First-principles data

hybrid DFT (HSE06) gives a neutral F vacancy in Li4HF3 (Pm-3m) (32-atom cell) a calculated widest gap in the density of states around EF of 3.740 eV, a calculated occupied-unoccupied gap of 2.138 eV, a total spin magnetic moment of the cell of 1 Bohr magnetons and a highest spin moment of any atom of 0.016 Bohr magnetons.
SCAN+rVV10 gives a neutral Si vacancy in CuRhIrSi (No. 216) (32-atom cell, from the pure elements) (remark: doubtful: it includes the strain energy of another functional's geometry) a defect formation energy of 4.32 eV.
BLYP gives a (001) slab of TiRbSe2 (about 8 Å thick (on the ordered crystal's own axes), with Te for the outermost Se) a calculated band gap Eg of 0.23 eV.
DFT (r2SCAN) gives Zn3BeS4 (No. 121) a calculated Eg^dir of 3.372 eV.
r²SCAN+D3(BJ) predicts that As2PTe3 (No. 8) has an average volume per atom of 26.1 Å³ per atom.
r²SCAN+D4 predicts that a neutral Na-on-Li antisite in NaLiH2S2 (C2) (24-atom cell) has a calculated widest gap in the density of states around EF of 3.825 eV and a calculated occupied-unoccupied gap of 3.825 eV.
TM gives a Hf-on-Cd substitution in CdTe (1 in 16) (remark: doubtful: it includes the strain energy of another functional's geometry) a substitution energy E_sub of 1.73 eV.
DFT (r2SCAN) gives As substituting for Se in CuIn2S2Se2 (C2) (1 in 10) a substitution energy E_sub of 1.08 eV.
DFT (r2SCAN) predicts that a neutral Li vacancy in HfLi2K2Se4 (No. 12) (27-atom cell) has a largest atomic shift in the host crystal of 0.194 angstrom.
MACE-MPA-0 (machine-learned potential) predicts that a Sr-on-Ba substitution in CuBaGe3 (No. 107) (1 in 5) has a substitution energy E_sub of 0.05 eV.
DFT (r2SCAN) predicts that La2RhAs2 (P63/mmc) has an average volume per atom of 25.1 Å³ per atom.
WC predicts that the (100) surface plane of CdCu2SiS4 (No. 121) (13.5 Å film) has a calculated band gap Eg of 0.85 eV. As measured, bulk CdCu2SiS4 (Pmn21) has an optical gap of 2.52 eV (at an unstated temperature, by diffuse reflectance spectroscopy).
rVV10 gives a neutral Mn interstitial in Mn2VSe3 (No. 6) (24-atom cell) (remark: doubtful: the moment doesn't fit the electron count, so bands are partly filled on this k-mesh) a total spin magnetic moment of the cell of 1.834 Bohr magnetons and a highest spin moment of any atom of 3.511 Bohr magnetons.
GAM gives an As-on-Bi substitution in BiInAu4Sb2 (No. 139) (1 in 4) a mean density of states in a window of roughly ±0.4 eV centred on EF of 0.468 states/eV per atom.
r²SCAN+rVV10 predicts that Ni2YSb2 (No. 129) has an average volume per atom of 19.0 Å³ per atom.
DFT (r2SCAN) gives the (10-10) surface plane of Ga5IrSc3 (No. 189) (17.1 Å film) a surface energy per unit area of 1.62 J/m².
r²SCAN+D3(BJ)-ATM predicts that the (110) surface plane of Hg2CdSe2Te (No. 36) (19.8 Å film) has a calculated Eg^dir of 0.644 eV.
DFT (r2SCAN) predicts that a Ni-on-In substitution (6-fold site) in In3Pd2 (No. 164) (1 in 18) has a volumetric strain based on volume per atom of -1.413 %.
DFT (PBEsol) gives Y8Si3Te4Se (No. 166) a mean density of states in a window of roughly ±0.4 eV centred on EF of 0.286 states/eV per atom.
DFT (r2SCAN) gives Cd substituting for Cu in Cu3Sn (P63/mmc) (1 in 18) a length of lattice vector a of 5.587 angstrom, a c of 4.300 angstrom, a mean dopant–neighbour distance over the 12 closest atoms of 2.802 angstrom and a volumetric strain based on volume per atom of 3.274 %.
hybrid DFT (HSE06) predicts that Nb3Ta4 (No. 166) has a mean density of states in a window of roughly ±0.4 eV centred on EF of 1.130 states/eV per atom.
DFT (PBEsol) gives the (10-10) surface plane of FeTaGe (No. 189) (21.4 Å film) a nearest-neighbor distance averaged over all atoms of 2.457 angstrom, a film thickness t from the outermost nuclear positions of 20.28 angstrom and a smallest interatomic separation of 2.305 angstrom.
hybrid DFT (HSE06) predicts that a Cu-on-Pd substitution (next to 4 In, 6 Pd and 4 Zn) in In2ZnPd3 (No. 123) (1 in 12) has a mean density of states in a window of roughly ±0.4 eV centred on EF of 0.280 states/eV per atom.
PET-OMat-S (machine-learned potential) gives a neutral Ta vacancy (site 1 of 3) in Mo3Ta3C4 (No. 99) (40-atom cell, from the pure elements) a defect formation energy of 4.27 eV.
HISS+SOC predicts that the (001) surface plane of Cs3H2F (No. 71) (19.6 Å film) has a calculated Eg^dir of 3.805 eV.
hybrid DFT (HSE06) predicts that Mo substituting for Si in hexagonal WSi2 (P6222) (1 in 18) (remark: doubtful: it includes the strain energy of another functional's geometry) has a substitution energy E_sub of 2.88 eV.
WC predicts that the (100) surface plane of NiSi2P3 (No. 44) (7.0 Å film) has a calculated band gap Eg of 0.00 eV.
HSEsol gives the (001) surface plane of Sn2InPd8 (No. 71) (18.2 Å film) a vacuum work function of 4.85 eV.
DFT-LDA predicts that BiSc2SbO8 (No. 65) (remark: doubtful) has an orientationally averaged electronic relative permittivity εr,∞ of 5.362 and a mean long-wavelength refractive index of 2.316.
GAM predicts that Ti3Ag2Al (P4/mmm) has a calculated band gap Eg of 0.00 eV.
DFT (r2SCAN) predicts that the (010) surface of SrAgAl2Si (Imm2) (4.4 Å film) has a mean density of states in a window of roughly ±0.2 eV centred on EF of 0.230 states/eV per atom.
HSE03 predicts that Al substituting for Zn in Ba2ZnNAs (P21/m) (1 in 8) (remark: doubtful) has a total spin magnetic moment of the cell of 1 Bohr magnetons.